Compound  Symmetry  Case  experimental value  Method  Remark  Result
Pt3SSe5  P31m  -  -  PBE+D3(BJ)  -  lattice constant a 6.467 Å; lattice constant c 4.843 Å; density 9.580 g/cm³; mean distance to the nearest neighbour 2.476 Å; mean spacing of the layers 4.843 Å
N₂NbZr  P6̄m2, no. 187  -  -  PBE  -  lattice constant a 3.070 Å; lattice constant c 5.572 Å; density 7.748 g/cm³; mean distance to the nearest neighbour 2.236 Å; shortest distance between two atoms 2.217 Å
ilmenite-type CoO₃Ti  -  Nb_Ti, 1 of 8 replaced  -  PBE  -  lattice constant a 5.080 Å; lattice constant c 14.07 Å; mean distance from the doped site to its 6 nearest neighbours 2.016 Å; change in volume per atom 1.188 %
W2MoGe2Si4  Fmm2  -  -  r2SCAN  -  lattice constant a 4.596 Å; lattice constant b 7.932 Å; lattice constant c 13.78 Å
Li3Zn2SbO6  C2/m  -  -  LDA  -  lattice constant a 5.189 Å; lattice constant b 8.947 Å; lattice constant c 5.091 Å; density 5.529 g/cm³; mean distance to the nearest neighbour 2.037 Å; β of the conventional cell 110.2 °
C₅GeSi₆  Pmm2, no. 25  Ga_Si (site 1 of 4), 1 of 24 replaced  -  r2SCAN  -  lattice constant a 3.141 Å; lattice constant b 9.790 Å; lattice constant c 4.579 Å; mean distance from the doped site to its 4 nearest neighbours 2.049 Å; change in volume per atom 0.936 %
ordered PbHf₀.₅Ti₀.₅O₃  Amm2, no. 38  -  -  PBE  doubtful  lattice constant a 4.045 Å; lattice constant b 8.042 Å; lattice constant c 8.554 Å
CClGa  P3̄m1, no. 164  -  -  rev-vdW-DF2  -  lattice constant a 3.317 Å; lattice constant c 9.753 Å
TiV2MoO10  P4  Cl substituting for O (next to 1 Ti), 1 in 20  -  PBE  -  lattice constant a 6.639 Å; mean distance from the doped site to its nearest neighbour 2.432 Å
ordered Li₂MgSi₀.₅Sn₀.₅  Cmm2, no. 35  Bi_Sn, 1 of 4 replaced  -  PBEsol  -  lattice constant a 9.164 Å; lattice constant b 9.155 Å; lattice constant c 6.686 Å; mean distance from the doped site to its 14 nearest neighbours 3.115 Å; change in volume per atom 1.326 %
Ga3AlP2As2  Cm  -  -  PBEsol  -  lattice constant a 13.02 Å; lattice constant b 3.928 Å; lattice constant c 6.802 Å; density 4.344 g/cm³; mean distance to the nearest neighbour 2.382 Å; β of the conventional cell 100.0 °
Ba₂O₆RuTi  Fm3̄m, no. 225  Ta_Ti, 1 of 4 replaced  -  PBEsol  -  lattice constant a 7.966 Å; mean distance from the doped site to its 6 nearest neighbours 1.980 Å; change in volume per atom 1.086 %
PbFCl-type OSZr  -  -  -  PBE  -  lattice constant a 3.610 Å; lattice constant c 6.391 Å
Li2AgSn  F-43m  -  a = 6.552 Å (Li2EX series)  r2SCAN  -  lattice constant a 6.534 Å
In2GaAl3P6  Cm  -  -  PBE  -  lattice constant a 6.924 Å; lattice constant b 12.00 Å; lattice constant c 6.919 Å
ordered W₀.₇₅Mo₀.₂₅Ge₀.₅Si₁.₅  Imm2, no. 44  Zn_Si (next to 2 Ge, 3 Si and 5 W), 8.33% Zn-doped  -  PBE  -  lattice constant a 4.602 Å; lattice constant b 4.601 Å; lattice constant c 16.08 Å; mean distance from the doped site to its 10 nearest neighbours 2.675 Å; change in volume per atom 0.647 %
Nb4AsP3  Pmm2  Zr substituting for Nb (site 3 of 4), under -2% of biaxial strain in the (001) plane ({001} on the underlying tetragonal axes), 12.5% Zr  -  PBEsol  -  lattice constant a 3.271 Å; lattice constant b 3.290 Å; lattice constant c 11.81 Å; mean distance from the doped site to its 6 nearest neighbours 2.582 Å; change in volume per atom 1.696 %
ordered Si₂Sn₀.₅Ge₀.₅C  Pm, no. 6  Bi_Ge, 1 of 4 replaced  -  PBE  -  lattice constant a 5.169 Å; lattice constant b 3.711 Å; lattice constant c 7.306 Å; mean distance from the doped site to its 3 nearest neighbours 2.444 Å; change in volume per atom 2.946 %
O₄TiV  Pmn2₁, no. 31  -  -  PBEsol  -  lattice constant a 3.723 Å; lattice constant b 5.903 Å; lattice constant c 8.788 Å; density 2.800 g/cm³; mean distance to the nearest neighbour 1.799 Å; shortest distance between two atoms 1.708 Å
ordered In₀.₅Ga₀.₅Sb  P3m1, no. 156  Te_Sb (next to 3 Ga and 1 In), 12.5% Te-doped  -  PBEsol  -  lattice constant a 4.502 Å; lattice constant c 7.335 Å; mean distance from the doped site to its 4 nearest neighbours 2.841 Å; change in volume per atom 1.734 %
CdTe  -  Al_Cd, 1 of 16 replaced  -  r2SCAN  -  lattice constant a 6.571 Å; mean distance from the doped site to its 4 nearest neighbours 2.679 Å; change in volume per atom 0.383 %
ordered YCI₀.₅Br₀.₅  -  two-dimensional (2D) nanosheet  -  PBE  -  lattice constant a 3.851 Å; lattice constant b 7.178 Å; height between the outermost atoms 6.793 Å
NiSSb  P2₁3, no. 198  Al_Ni, 1 of 8 replaced  -  PBE  -  lattice constant a 6.013 Å; mean distance from the doped site to its 6 nearest neighbours 2.605 Å; change in volume per atom 2.865 %
AlNTi₂ MAX phase  -  -  a = 2.994, c = 13.61 Å (H phase, hexagonal)  PBE  -  lattice constant a 2.995 Å; lattice constant c 13.64 Å